Crystal & Space group & measured & Functional & Result \\
\hline
HgCs2Cl4 & Pnma, No. 62 & a = 9.82, b = 7.607, c = 13.422 Å (orthorhombic, 300 K, powder XRD, on the paper's own axes) & vdW-DF2 & unit-cell edge length a 10.170 angstrom; b 7.688 angstrom; lattice constant c 13.640 angstrom \\
h-MnHoO3 & - & - & r2SCANh & bulk modulus B0 179 GPa \\
BeTe & F-43m & electronic permittivity 6.9 & PBE0 & clamped-ion dielectric permittivity ε(∞) 6.73 \\
Ca3Ga3TaSi2O14 & P321 & - & r2SCAN+rVV10, corrected for spin-orbit coupling & computed smallest direct band-gap energy Eg,dir 4.83 eV \\
C14 Mn2Ti & - & - & r2SCAN+rVV10 & μ_spin(Ti) 0.46 μB; μ_spin(Mn) 2.76 μB \\
NiLa & Cmcm, No. 63 & a = 3.907, b = 10.81, c = 4.396 Å (on the paper's own axes) & DFT (r2SCAN) & unit-cell edge length a 3.820 angstrom; b 11.038 angstrom; lattice constant c 4.315 angstrom \\
CdTbCsSe3 & Cmcm, No. 63 & - & B3LYP & heat of formation -1.6 eV/atom \\
1:2 ordered perovskite Nb2MgBa3O9 & - & static permittivity 31 (ceramic, at microwave frequency) & DFT (r2SCAN) & low-frequency dielectric constant 38 \\